Simulation summary

| Crystal | Space group | System | Functional | Remark | Result | experiment |
|---|---|---|---|---|---|---|
| Al4Ir3 | #12 | on the lattice of Ni3Al4 | PBEsol | - | average nearest-neighbor distance 2.405 angstrom; average distance from the Ir site to its first coordination shell 2.594 angstrom | - |
| TaCu | P4/mmm | - | PBEsol | - | compression modulus 196 GPa | - |
| AlGaIn4N6 | #8 | -1% uniaxial strain along [001] | PBEsol | - | d_max from N to its first coordination shell 2.169 angstrom; average transverse strain 0.333 % | - |
| PbCdS2O6 | Pm | - | PBEsol | - | atomic volume 13.5 Å³/atom | - |
| Li2O6OsTa | #146 | - | PBEsol | - | magnetic moment per atom 0.21 μB/atom | - |
| CoIr | P-3m1 | - | PBEsol | - | N(E) within ~0.2 eV of E_F 1.032 states/eV per atom; spin polarisation near the Fermi level -9.60 %; largest atomic spin magnetic moment 1.731 Bohr magnetons | - |
| ordered Na1.5Li0.5O | #224 | - | MACE-MPA-0 (machine-learned potential) | - | atomic volume 13.3 Å³/atom | - |
| ordered GeS0.125Se0.875 | #6 | +3% biaxial strain in the (001) plane, other dimensions held | HSE06@PBE | - | computed smallest valence-to-conduction band gap at the same k-point 1.525 eV | - |
| GeO4Zr | #115 | - | LDA | - | atomic volume 10.3 Å³/atom | GeO4Zr (I41/a): volume 10.41 Å³/atom (diffraction) |
| rutile O2Ti | #136 | +0.5% biaxial strain in the (001) plane | GW (G0W0@PBEsol) | - | computed smallest valence-to-conduction band gap at the same k-point 3.359 eV | unstrained O2Ti (rutile, P42/mnm): smallest direct gap 3.2 eV |
| C2SiTi | #160 | +1.6% uniaxial strain along [0001], other dimensions held | PBEsol | doubtful | CBM effective mass 0.80 m_0 | - |
| B1 HfN | - | at 3 GPa | PBE | - | N(E) within ~0.2 eV of E_F 0.306 states/eV per atom; ⟨v_F⟩ 10.82 10⁵ m/s; orientationally averaged unscreened plasma frequency 9.223 eV; orientation-averaged ρλ product 6.564 10⁻¹⁶ Ω m² | HfN (Fm-3m): plasma energy 8.09 eV (film, 295 K, Drude-Lorentz fit to published optical spectra) |